Simulation summary

Sr<sub>2</sub>MgMoN<sub>4</sub> [P3<sub>1</sub>21] | GGA-PBEsol | heat of formation -0.98 eV atom⁻¹
Cd(NH<sub>3</sub>)<sub>2</sub>Br<sub>2</sub> [C2/m] | HSE | calculated energy gap 4.57 eV
Hg<sub>3</sub>AsSe<sub>4</sub>Br [P6<sub>3</sub>mc] | r2SCAN+rVV10 | calculated Kane parameter E<sub>p</sub> for the transition across the lowest direct bandgap 5.92 eV
SrIrAl<sub>3</sub> [I4mm] | r²SCAN | mean atomic volume 20.6 A^3/atom
Ba3Mn2Cd4Sb6 [I4/mmm] | r2SCAN+rVV10 | D<sub>calc</sub> 6.38 g/cm^3 | signed distance to the hull of all other phases (positive above) 34 meV atom⁻¹ | E<sub>coh</sub> 3.05 eV atom⁻¹
YScRu4B4 [F222] | r²SCAN | mean atomic volume 13.9 A^3/atom
SrPd<sub>3</sub>B<sub>2</sub> [P6/mmm] | r²SCAN | mean atomic volume 14.4 A^3/atom
KB<sub>5</sub>C [Pm] | r²SCAN | high-frequency dielectric constant 5.74 | frequency of the lowest Γ-point optical mode 174 cm-1 | maximum zone-center phonon frequency with LO-TO splitting 1258 cm-1
MnCl<sub>3</sub> [R-3c] | r2SCAN+rVV10 | mean atomic volume 21.1 A^3/atom
SrIn<sub>2</sub> [P6<sub>3</sub>/mmc] | phonons alone in r2SCAN, at 300 K | electron mean free path λ at 300 K (r2SCAN) 32.5 nm
Lu<sub>7</sub>Pd<sub>2</sub>Te<sub>2</sub> [Imm2] | r2SCAN+rVV10 | signed spin polarisation of the current (majority +, minority −) 0.0 % | Fermi velocity (RMS average) 2.41 10⁵ m/s | min. plasma freq. over all directions 0.93 eV | ρ<sub>0λ</sub> 28.6 10⁻¹⁶ Ω m² | (ρλ)_min (best transport axis) 11.9 10⁻¹⁶ Ω m² | resistivity–mean free path product along the least favorable axis 130.9 10⁻¹⁶ Ω m²
BaAl2S4 [Cccm] | Boltzmann equation in r2SCAN | fractional contribution of intermode tunnelling to κ<sub>ph</sub> at T = 300 K from the phonon Boltzmann equation in r2SCAN 2 % | mean κ<sub>lat</sub> at T = 300 K obtained by solving the phonon Boltzmann equation with r2SCAN force constants 4.91 W/(m K) | κ<sub>L</sub>,max/κ<sub>L</sub>,min (r2SCAN, 300 K) 4.1 | minimum over directions of the r2SCAN lattice thermal conductivity (LTC) at 300 K 2.39 W/(m K) | r2SCAN average phonon linewidth-to-frequency ratio at 300 K 1.5 %
CaSi2H4I2 [P3m1] | r²SCAN | electron density-of-states effective mass 0.46 m_0 | effective electron mass m<sub>n</sub>* in the direction of lowest mass 0.12 m_0 | CB to CB+1 separation ΔE at the CBM k-point 1.62 eV | valence-band DOS effective mass 1.67 m_0 | minimum eigenvalue of the hole effective-mass tensor 0.37 m_0 | VB1–VB2 splitting at the VBM 0.00 eV
Li<sub>2</sub>Nb<sub>2</sub>TeS<sub>3</sub> [P3m1], temperature: 300 | Boltzmann equation in PET-MAD, on a structure that the potential relaxed and DFT didn't | wave-like tunneling fraction of κ<sub>L</sub> at 300 K from the Boltzmann transport equation with a machine learning potential 1 % | four-phonon scattering fraction for heat-carrying phonons at 300 K (BTE, MLIP) 6 % | phonon mean free path at 50% cumulative lattice thermal conductivity at 300 K (BTE, machine-learning potential) 30.2 nm
Ca<sub>2</sub>Pd [P-62m], wavelength: 633, thickness: 10 | PBEsol, from the optical spectrum | Drude plasma frequency 2.57 eV
AuAlTe<sub>2</sub> [Ibam], temperature: 300, carriers: electrons, doping: 19 | r²SCAN | μ<sub>e</sub> (AMSET, 300 K, second-best axis) 788 cm²/(V s) | ratio of POP to total scattering rate for electrons in the pristine crystal at T = 300 K 99 % | electron drift mobility μ computed using AMSET at a carrier density of 10¹⁹ cm⁻³ and 300 K 270 cm²/(V s) | electrical conductivity at an electron concentration of 10¹⁹ cm⁻³ and 300 K (AMSET) 432 S/cm | peak n-type ZT at 300 K with an assumed lattice thermal conductivity 0.29 | deformation potential constant E<sub>1</sub> for electrons 0.7 eV
LaAgSeCl2 [Cmcm] | r2SCAN+D4 | signed distance to the hull of all other phases (positive above) 96 meV atom⁻¹
HBO<sub>2</sub> [Cmc2<sub>1</sub>] | r2SCAN+D4 | magnetic moment per atom 0.00 μB/atom
PtAlO<sub>2</sub> [P6<sub>3</sub>/mmc] | r²SCAN | magnetic moment per atom 0.00 μB/atom
ErPt2B2C [I4/mmm] | r²SCAN (remark: 4f levels left out) | calculated energy gap 0.00 eV
cubic double perovskite Ba<sub>2</sub>YIrO<sub>6</sub> | r²SCAN | magnetic moment per atom 0.20 μB/atom
RbAuH2 [P63/mmc] | GGA-PBEsol | pressure derivative of the average refractive index (dn/dP) 63.02 10⁻³ per GPa | maximum stress-optic coefficient 41.94 per TPa | maximum acousto-optic figure of merit M<sub>2</sub> for longitudinal waves 127.26 10⁻¹⁵ s³/kg
MgSnSb<sub>2</sub> [P-4m2] | r²SCAN | magnetic moment per atom 0.00 μB/atom
PbBr<sub>2</sub> [Fm-3m], temperature: 300 | PET-OMAD, anharmonic (SCPH) (on a structure that the potential relaxed and DFT didn't) | MLIP-based SCPH lowest static phonon frequency of the superlattice at 300 K 13 cm-1 | lowest cell-doubling ω<sub>static</sub> (SCPH, 300 K, MLIP) 13 cm-1 | static frequency of the lowest-lying zone-centre optic mode, provided it is polar, at 300 K by SCPH with a machine-learning interatomic potential 49 cm-1 | anharmonicity metric σ<sub>A</sub> (MLFF-based SCPH, T = 300 K) 0.51 | SCPH phonon free energy at 300 K using a machine learning interatomic potential -89.6 meV atom⁻¹ | minimum T with no imaginary phonon modes (SCPH + MLIP) 0.0 K
Th<sub>3</sub>Ru [C2/m] | r²SCAN | avg. imaginary dielectric constant from band-to-band transitions (800–2500 nm) 74.1 | mean absorption cross section per unit volume of a small sphere in water at wavelengths from 700 to 1350 nm 2.8 μm² per μm³ | mean absorption cross section per unit volume of a small sphere in water at wavelengths from 400 to 700 nm 12.1 μm² per μm³
HfMoTe [P4/nmm] | r2SCAN+rVV10 | magnetic moment per atom 0.00 μB/atom
NaCo₂AuO₄ [P6̄m2] | r2SCAN+U | calculated energy gap 1.04 eV
Na<sub>3</sub>YF<sub>6</sub> [R3] | a switching path (energies and Berry phases in r2SCAN) | intrinsic coercive field 55.2 MV/cm
Ca2Cu3Ga [Cm] | phonons alone in r2SCAN, at 300 K | electron mean free path λ at 300 K (r2SCAN) 5.2 nm
K<sub>2</sub>PdC<sub>2</sub> [P-3m1] | HSE | calculated energy gap 2.27 eV [measured: optical gap = 2.55 eV (at the absorption edge's inflection point, at an unstated temperature, by diffuse reflectance, on a powder)]
LiVWO<sub>6</sub> [R3] | r2SCAN+rVV10 | signed distance to the hull of all other phases (positive above) 23 meV atom⁻¹
NaCuS4 [P2/m] | r²SCAN | D<sub>calc</sub> 3.16 g/cm^3 | signed distance to the hull of all other phases (positive above) 88 meV atom⁻¹ | E<sub>coh</sub> 3.16 eV atom⁻¹ | N(E<sub>F</sub>) 0.45 per eV per atom